First-principles data

When Hf₃Rh (Fm-3m) is calculated with MS2, the atomic volume is 18.6 Å³ per atom. When LaPdSb (F-43m) is calculated with AM05, the atomic volume is 25.7 Å³ per atom. When AlRu₄Ti₃ (Pmmm) is calculated with MACE-MPA-0 (machine-learned potential), the atomic volume is 14.3 Å³ per atom. We ran DFT-PBEsol on AgAlSe₂ (P4₂/m) and found that its atomic volume is 28.1 Å³ per atom. Experimentally, AgAlSe2 (I-42d) has a volume of 23.83 Å³/atom (diffraction).